Computed values

formula	space group	system	theory	remark	ω_max(Γ) [cm^-1]	lab value
orthorhombic Li₂Bi₂SO₃	Imm2, no. 44	-	PBE+D3(BJ)	without LO-TO splitting	436	-
anatase TiO₂	-	-1.2% uniaxial deformation along [001]	PET-MAD-S 1.6 (machine-learned potential)	without LO-TO splitting	596	unstrained TiO2 (anatase, I41/amd): highest zone-centre phonon 639 cm⁻¹ (powder, Raman)
hexagonal ScAl₂N₃	P6₃mc, no. 186	+1.12% shear, axes [11̄00] and [112̄0]	r²SCAN	without LO-TO splitting	840	-
tetragonal Ca₂BiTaO₆	I4/m, no. 87	-	SevenNet-l3i5 (machine-learned potential)	without LO-TO splitting	775	-
orthorhombic Ge₂SiC	Pmm2, no. 25	-	r²SCAN	without LO-TO splitting	752	-
monoclinic Bi₄P₃Cl₃	Cm, no. 8	-	MACE-MPA-0 (machine-learned potential)	without LO-TO splitting	354	-
tetragonal LuKTe₂	I4/mcm, no. 140	-	SevenNet-0 (machine-learned potential)	without LO-TO splitting	154	-
orthorhombic TiIrO₄	Cmmm, no. 65	-	GGA-PBEsol	without LO-TO splitting	770	-
V2MnCoAs2	R3m	-4.5% biaxial strain in the (11-20) plane	PET-OMat-S (machine-learned potential)	without LO-TO splitting	368	-
TiCo	Pm-3m	-3% biaxial strain in the (001) plane	MEAM (force field)	not the ground state; without LO-TO splitting	313	-
anatase-type SnO₂	-	-	r²SCAN	without LO-TO splitting	748	SnO2 (rutile, P42/mnm): highest zone-centre phonon 777 cm⁻¹ (single crystal, B2g mode)
tetragonal Si₃C	P4̄m2, no. 115	+2.4% (001) biaxial strain	SevenNet-0 (machine-learned potential)	doubtful: it relaxed to a cell whose proportions differ from the given one's by over 8%; without LO-TO splitting	591	-
orthorhombic MnFe₂CoNi₈	Pmm2, no. 25	-	MEAM (force field)	without LO-TO splitting	305	-
hexagonal WMoS₂Te₂	P6̄m2, no. 187	-	rev-vdW-DF2	without LO-TO splitting	423	-
TlGaSSe	-	sheet	CHGNet 0.3.0 (machine-learned potential)	without LO-TO splitting	244	-
trigonal InAl₂BP₄	P3m1, no. 156	under uniaxial strain of +1.5% in the [0001] direction, other dimensions fixed	PET-OMAD-S (machine-learned potential)	without LO-TO splitting	659	-
GaAs	-	-1.5% (110) biaxial strain	MACE-MPA-0 (machine-learned potential)	without LO-TO splitting	256	unstrained GaAs (F-43m): highest zone-centre phonon 269 cm⁻¹ (far-infrared ellipsometry)
rhombohedral CuAlNI	R3m, no. 160	-	PET-OMat-S (machine-learned potential)	without LO-TO splitting	779	-
WSSe	-	sheet	CHGNet 0.3.0 (machine-learned potential)	without LO-TO splitting	392	-
hexagonal ordered GaTe₀.₅Se₀.₅	P6̄m2, no. 187	at a pressure of 3 GPa	PBE+D3(BJ)	without LO-TO splitting	307	-
R8 Si	-	+0.5% (0001) biaxial strain	GGA-PBEsol	without LO-TO splitting	478	unstrained Si (diamond, Fd-3m): highest zone-centre phonon 520.2 cm⁻¹ (single crystal, 298 K, Raman scattering)
trigonal LaScO₃	P3m1, no. 156	-	PET-OMat-S (machine-learned potential)	without LO-TO splitting	578	-
ZrSnS₄	-	2D sheet, ε_yy = +2%, other strain components zero, y in-plane and ⊥ shortest lattice vector	MACE-MPA-0 (machine-learned potential)	without LO-TO splitting	294	-
PtSiCSn	R3m	at 4 GPa	rev-vdW-DF2	without LO-TO splitting	777	-